Calculated properties

Formula & Symmetry & Case & Method & Remark & Result & experimental value \\
\hline
FeSO3 & R-3 & at 300 K & r2SCAN+U & - & frequency below which heat is carried (50%) 54 cm-1; frequency below which heat is carried (90%) 144 cm-1 & - \\
HgCd$_2$S$_3$ & Cc & - & r2SCAN+rVV10 and r2SCAN & - & elastic constant (C44) 12.8 GPa; elastic constant (C55) 13.0 GPa; elastic constant (C66) 18.0 GPa; elastic constant (C15) 7.1 GPa; elastic constant (C25) -7.2 GPa; elastic constant (C35) -0.2 GPa & - \\
Li3(TeO3)(OH) & P21/m & - & r2SCAN+rVV10 & without LO-TO splitting & highest zone-center phonon frequency 3780 cm-1 & - \\
Cd$_2$GeSiAs$_4$ & I$\bar{4}$ & - & r2SCAN+rVV10 & - & highest mode slope 7.5 cm-1/GPa; highest mode Gruneisen parameter 1.33; least Gruneisen parameter of modes from 50 cm-1 0.0; bulk modulus 67 GPa & - \\
KP4N7 & Pnma & at 600 K & DFT-r2SCAN & - & lattice thermal conductivity (a) 4.8 W/(m K); lattice thermal conductivity (b) 4.8 W/(m K); lattice thermal conductivity (c) 5.4 W/(m K) & - \\
BaSrLaBiO$_6$ & P$\bar{1}$ & electrons in the conduction band & HSE06+SOC & - & Seebeck coefficient at 900 K (doping 1e+18 per cm³) -645 μV/K; Seebeck coefficient at 900 K (doping 1e+19 per cm³) -447 μV/K; Seebeck coefficient at 900 K (doping 1e+20 per cm³) -258 μV/K; Seebeck coefficient at 900 K (doping 1e+21 per cm³) -105 μV/K & - \\
La$_3$AsO$_3$ & C2/m & T = 300 K & DFT-r2SCAN & - & median speed (heat carriers along the best direction) 1.6 km/s; median lifetime (heat carriers along the best direction) 5.6 ps & - \\
LiBC & P63/mmc & - & DFT-r2SCAN & - & rms displacement along one axis at 0 K (Li) 0.081 Å; rms displacement along one axis at 0 K (B) 0.049 Å; rms displacement along one axis at 0 K (C) 0.051 Å & - \\
Na4Al3Si3O12Cl & P-43n & at 300 K & DFT-r2SCAN & - & cubic forces at classical thermal displacements percent of harmonic 14; four phonon percent of heat carrying phonons scattering 17; tunnelling percent of conductivity 14 & - \\
hexagonal Fe4TmB & P6/mmm, no. 191 & - & DFT-PBEsol & - & resistivity at 300 K (a) 35 μΩ cm; resistivity at 300 K (c) 27 μΩ cm & - \\
MnFe$_4$SiB$_2$ & I4/mcm & T = 300 K & DFT-r2SCAN & - & cubic forces at classical thermal displacements percent of harmonic 13; four phonon percent of heat carrying phonons scattering 4; tunnelling percent of conductivity 2 & - \\
Sm$_4$N$_2$S$_3$ & C2/m & T = 600 K & DFT-r2SCAN & - & frequency below which heat is carried in 100 nm grains (50%) 68 cm-1; frequency below which heat is carried in 100 nm grains (90%) 175 cm-1 & - \\
Sr$_2$YRuO$_6$ & P2$_1$/c & T = 600 K & DFT-r2SCAN & - & median free path (heat carriers) 11 nm; median speed (heat carriers) 3.0 km/s; median lifetime (heat carriers) 3.4 ps & - \\
arsenopyrite-type FeSbS & - & T = 600 K & DFT-r2SCAN & - & cubic forces at classical thermal displacements percent of harmonic 18; four phonon percent of heat carrying phonons scattering 3; tunnelling percent of conductivity 2 & - \\
YZnAsO & R$\bar{3}$m & - & DFT-r2SCAN & - & rms displacement at 298 K (Y, c) 0.070 Å; rms displacement at 298 K (Y, perpendicular to c) 0.074 Å; rms displacement at 298 K (Zn, c) 0.107 Å; rms displacement at 298 K (Zn, perpendicular to c) 0.094 Å; rms displacement at 298 K (As, c) 0.079 Å; rms displacement at 298 K (As, perpendicular to c) 0.081 Å & - \\
ScAsS$_3$ & Pnma & T = 300 K & r2SCAN+rVV10 & - & lattice thermal conductivity within one 100 nm grain (a) 1.2 W/(m K); lattice thermal conductivity within one 100 nm grain (b) 6.9 W/(m K); lattice thermal conductivity within one 100 nm grain (c) 0.61 W/(m K) & - \\
ZrNI & R-3m & - & r2SCAN+rVV10 & - & vibrational free energy (50 K) 50 meV/atom; vibrational free energy (100 K) 47 meV/atom; vibrational free energy (200 K) 33 meV/atom; vibrational free energy (298 K) 9 meV/atom; vibrational free energy (600 K) -102 meV/atom; vibrational free energy (1000 K) -307 meV/atom & - \\
LiV$_2$O$_5$ & Cmc2$_1$ & - & r2SCAN+U & - & nearest neighbours (V–O) 1.59 Å; nearest neighbours (Li–O) 1.96 Å & - \\
Na$_3$LaNd$_2$Te$_6$ & C2/m & - & DFT-r2SCAN & - & band edge's slope at 300 K (conduction edge at a fixed lattice) -0.15 meV/K; band edge's zero point shift (conduction edge at a fixed lattice) -35 meV; band edge's shift at 300 K (conduction edge at a fixed lattice) -65 meV & - \\
NaTm(SO$_4$)$_2$ & P2$_1$/m & - & DFT-r2SCAN & without LO-TO splitting & highest zone-center phonon frequency 1291 cm-1 & - \\
Sc$_3$Cu$_3$GeSi$_2$ & P$\bar{6}$2m & - & DFT-r2SCAN & - & plasma energy 2.2 eV; root mean square Fermi speed 0.42 ×10⁶ m/s; states of both spins at Fermi level 0.16 per eV per atom; electron phonon coupling lambda 0.12; transport electron phonon coupling 0.13; phonon energy below which half of the transport coupling lies 21 meV & - \\
NbAs & P$\bar{6}$m2 & - & DFT-r2SCAN & - & plasma energy (a) 1.7 eV; plasma energy (c) 2.4 eV & - \\
Ca$_2$GeO$_4$ & Pnma & T = 300 K & DFT-r2SCAN & - & median free path (heat carriers) 48 nm; median speed (heat carriers) 3.3 km/s; median lifetime (heat carriers) 12 ps & - \\
YAB (YAl3(BO3)4) & R32 & - & DFT-r2SCAN & without LO-TO splitting & highest zone-center phonon frequency 1351 cm-1 & highest zone-centre phonon 1353 cm⁻¹ (powder, IR absorption in KBr) \\
CrB-type ScSi & Cmcm & - & DFT-r2SCAN & - & highest mode slope 6.0 cm-1/GPa; highest mode Gruneisen parameter 1.62; least Gruneisen parameter of modes from 50 cm-1 1.17; bulk modulus 107 GPa & - \\
trigonal dicesium uranium hexachloride & P-3m1 & - & r2SCAN+U & - & rms displacement at 298 K (Cs, c) 0.197 Å; rms displacement at 298 K (Cs, perpendicular to c) 0.184 Å; rms displacement at 298 K (U, c) 0.156 Å; rms displacement at 298 K (U, perpendicular to c) 0.131 Å; rms displacement at 298 K (Cl, c) 0.197 Å; rms displacement at 298 K (Cl, perpendicular to c) 0.190 Å & - \\
CsMnCl$_3$ & R$\bar{3}$m & - & r2SCAN+U+rVV10 & - & volume 28 Å³/atom & volume 27.94 Å³/atom (diffraction) \\
Y$_2$AlF$_9$ & P$\bar{3}$m1 & - & DFT-r2SCAN & - & volume 17 Å³/atom & - \\
Y6WO12 & R-3 & at 300 K & DFT-r2SCAN & - & cubic forces at classical thermal displacements percent of harmonic 15; four phonon percent of heat carrying phonons scattering 8; tunnelling percent of conductivity 12 & - \\
MgCd$_3$Te$_4$ & Amm2 & - & r2SCAN+rVV10 and r2SCAN & signs depend on the cell's orientation & piezoelectric stress coefficient (e15) 0.10 C/m²; piezoelectric stress coefficient (e24) -0.11 C/m²; piezoelectric stress coefficient (e31) 0.11 C/m²; piezoelectric stress coefficient (e32) -0.11 C/m²; piezoelectric stress coefficient (e33) -0.01 C/m² & - \\
V$_3$O$_7$ & Pmmn & - & r2SCAN+U+rVV10 & without LO-TO splitting & highest zone-center phonon frequency 1040 cm-1 & - \\
K$_2$Hg$_3$Ge$_2$S$_8$ & C2 & - & r2SCAN+rVV10 & - & highest phonon frequency 428 cm-1; highest longitudinal phonon frequency at gamma 428 cm-1; mean phonon frequency 182 cm-1; Debye temperature of the mean phonon frequency 349 K; widest phonon gap 48 cm-1; zero point energy 33.8 meV/atom & - \\